Calculated properties

Task: estimate the r2SCAN result for ScTiN2 (space group P4/mmm).
Answer: density of states within about 0.4 eV of the Fermi level 0.273 states/eV per atom

Task: estimate the rVV10 result for trigonal Ga2Ge2Te5 (space group P-3m1).
Answer: formation energy -0.12 eV/atom

In experiments on TiO (phase not stated), the work function is 4.7 eV (photoemission spectroscopy).
Q: What does LDA give for the (11-20) surface of TiO (space group P-6m2) (5.6 Å film)?
A: The work function is 3.47 eV.

Task: estimate the PBE+D3(BJ) result for trigonal MoSSe (space group P-3m1).
Answer: volume 18.5 Å³/atom

Task: estimate the PBEsol result for rutile O2W.
Answer: density of states within about 0.2 eV of the Fermi level 0.299 states/eV per atom

Q: What does vdW-DF give for a neutral S-on-Ni antisite in NiPS3 (space group C2/m) (30-atom cell, from the pure elements) (remark: doubtful: it includes the strain energy of another functional's geometry)?
A: The formation energy is 3.23 eV.

Q: What does r²SCAN+D3(BJ) give for the point defect P_Se in 1T-PtSe2 (space group P-3m1) (8.33% P) (remark: doubtful: the average over energy may be far from the value at the Fermi level itself, and can even change the other way)?
A: The density of states within about 0.4 eV of the Fermi level is 0.184 states/eV per atom.

Task: estimate the PBE result for the point defect Te_Cl in tetragonal ClLaO (space group P4/nmm) (1 in 8).
Answer: substitution energy 3.84 eV

Q: What does HSE06 give for the (0 1 0) face of orthorhombic AlAs2In2Sb (space group Imm2) (4.3 Å film)?
A: The electron affinity is 3.45 eV.

Q: What does PBE give for an ultrathin sheet of MoSe2Te2W (remark: doubtful: it includes the strain energy of another functional's geometry)?
A: The formation energy is -0.35 eV/atom.

Task: estimate the PBEsol result for the (1 1 0) face of cubic MoRe2Ti (space group Fm-3m) (11.0 Å film).
Answer: work function 4.76 eV

Measurements on Ga3In2N5 (alloy, P63mc) find a band gap of 2.05 eV (film, optical transmission).
Task: estimate the PBE+D3(BJ) result for the point defect V_N (q = 0) (site 1 of 3) in monoclinic Ga3In2N5 (space group C2) (30-atom cell).
Answer: calculated widest gap near the Fermi level 1.594 eV and calculated gap between filled and empty levels 0.000 eV

Task: estimate the PBE result for the (100) surface of In3Ga2AlP6 (space group C2) (18.0 Å film).
Answer: calculated smallest direct gap 1.276 eV

Task: estimate the LDA result for TiSnS2Se2 (space group Cm).
Answer: density of states at the Fermi level 0.250 states/eV per atom

Q: What does PET-OMat-S (machine-learned potential) give for MnSe2 (space group Pa-3) (remark: not the ground state)?
A: The volume is 16.4 Å³/atom.

Q: What does LDA give for the (11-20) surface of Ge3C (space group P3m1) (5.3 Å film)?
A: The work function is 5.04 eV.

Q: What does r²SCAN+D4 give for an ultrathin sheet of Ga5In3Se8 (remark: doubtful)?
A: The ionization energy is 6.21 eV.

Task: estimate the PBEsol result for Zr2GeSiO8 (space group I-4).
Answer: calculated widest gap near the Fermi level 3.900 eV and calculated gap between filled and empty levels 3.900 eV

Task: estimate the PBE result for a thin (11-20)-oriented layer of AlBN2 (about 7 Å thick).
Answer: lattice constant a 4.688 Å, lattice constant b 4.973 Å, mean distance to the nearest neighbour 1.597 Å and height between the outermost atoms 6.008 Å

Q: What does WC give for the (11-20) face of rhombohedral CdHgTe2 (space group R3m) (9.2 Å film)?
A: The calculated band gap is 1.01 eV.

Q: What does vdW-DF-cx give for the (11-20) surface of LiCl (space group P63mc) (9.8 Å film)?
A: The electron affinity is 1.49 eV.

Q: What does PBEsol give for the (10-10) surface of Ti4Al2CN (space group P-3m1) (7.9 Å film)?
A: The work function is 3.44 eV.

Task: estimate the PBEsol result for the (10-10) face of trigonal CHfN2Nb2 (space group P-3m1) (5.5 Å film).
Answer: mean distance to the nearest neighbour 2.030 Å, distance between the film's outermost nuclei 4.203 Å and shortest distance between two atoms 2.010 Å

Q: What does bond-order (force field) give for trigonal Cd2Te3Zn (space group P3m1)?
A: The volume is 31.8 Å³/atom.